Calculated properties

Q: What does r²SCAN give for tetragonal CuSbTe (I4$_{1}$md)?
A: The computed band gap is 0.00 eV.

When Sb2O5 (C2/c) is measured, the density is 6.7 g/cm³. When Sb2O5 (phase not stated) is measured, the band gap is 3.0 eV (anodic passive film on the metal).
Task: estimate the HSE result for monoclinic Sb$_{2}$O$_{5}$ (C2/c).
Answer: computed least direct gap 2.82 eV, computed band gap with spin-orbit coupling 2.82 eV, density 6.17 g/cm³ and energy above competing phases 29 meV/atom

Task: estimate the r²SCAN result for Na2AcNiAl21O35 (P-1).
Answer: volume 10.2 Å³ per atom

Task: estimate the r²SCAN result for the hexagonal RePt$_{2}$ (10$\bar{1}$1) surface (P6$_{3}$/mmc).
Answer: work function 5.28 eV

Q: What does r²SCAN give for BaMg3GeN4 (I4/m)?
A: The electronic permittivity by r2SCAN is 5.29.

When CuTaN2 (R-3m) is measured, the volume is 12.38 Å³/atom (293 K, diffraction).
Task: estimate the r²SCAN result for delafossite CuTaN2 (R-3m).
Answer: volume 12.4 Å³ per atom

Q: What does r²SCAN+rVV10 give for the triclinic CuC$_{12}$As$_{4}$N$_{12}$F$_{31}$ ($\bar{1}$12) surface (P1) (remark: perhaps lowered by a distortion)?
A: The surface energy is 0.19 J/m².

Task: estimate the r²SCAN result for the tetragonal Ta$_{2}$ReAu (001) surface (P4/nmm).
Answer: surface energy 1.59 J/m²

Q: What does r²SCAN, from the Fermi surface give for trigonal Nb$_{3}$GaSi$_{5}$ (P3$_{1}$21)?
A: The mean plasma frequency is 3.13 eV.

Task: estimate the r²SCAN+rVV10 result for Sr2BeSiF2 (P63/mmc).
Answer: shear modulus 46 GPa and Young's modulus 113 GPa

Q: What does r²SCAN give for trigonal NaTi$_{9}$S$_{16}$ (P$\bar{3}$m1)?
A: The energy of formation is -1.58 eV per atom.

Task: estimate the r²SCAN result for triclinic Ti$_{35}$VBeGe$_{35}$ (P1).
Answer: shear modulus 79 GPa and Young's modulus 199 GPa

Q: What does r²SCAN+U give for tetragonal CoMnO$_{2}$ (I$\bar{4}$2d)?
A: The density is 4.83 g/cm³ and the energy above competing phases is 19 meV/atom.

In experiments on TlCl (Pm-3m), the bulk modulus is 23.6 GPa (cubic, single crystal, 293 K, from single-crystal elastic constants).
Q: What does r²SCAN+rVV10 give for CsCl-type TlCl?
A: The bulk modulus is 32 GPa.

Q: What does HSE give for triclinic sodium magnesium aluminum nitride (NaMgAl3N4) (No. 2)?
A: The net moment is 0.00 μB per atom.

Q: What does GGA-PBEsol give for the trigonal LiHf$_{2}$N$_{3}$ (0001) surface (P$\bar{3}$m1)?
A: The surface energy is 0.81 J/m².

Task: estimate the r²SCAN+rVV10 result for monoclinic Pb$_{2}$LuTaO$_{6}$ (P2$_{1}$/c).
Answer: energy of formation -2.65 eV per atom

Task: estimate the r²SCAN+U+rVV10 result for triclinic NiMo$_{2}$O$_{7}$ (P$\bar{1}$).
Answer: computed band gap 2.37 eV

Q: What does r²SCAN+U give for orthorhombic CuTi$_{2}$O$_{5}$ (Cmcm) (remark: the magnetic order is undecided)?
A: The largest atomic moment is 0.69 μB, the magnetisation is 0.13 T and the lead of parallel spins over the best other order is 0.0 meV per magnetic atom.

Task: estimate the r²SCAN result for Ca4Sb3 (I-43d).
Answer: bulk modulus 41 GPa

Q: What does r²SCAN+rVV10 give for the tetragonal ordered In$_{0.25}$Ga$_{0.75}$As (102) surface (I$\bar{4}$2m)?
A: The surface energy is 0.79 J/m².

Task: estimate the r²SCAN result for orthorhombic Y$_{12}$Co$_{5}$Al (Immm).
Answer: bulk modulus 55 GPa

Task: estimate the r²SCAN+rVV10 result for hexagonal K$_{3}$Al$_{2}$F$_{9}$ (P6$_{3}$/m).
Answer: net moment 0.00 μB per atom

Task: estimate the HSE result for rhombohedral Tl(OH)F$_{2}$ (R3m).
Answer: computed band gap 2.76 eV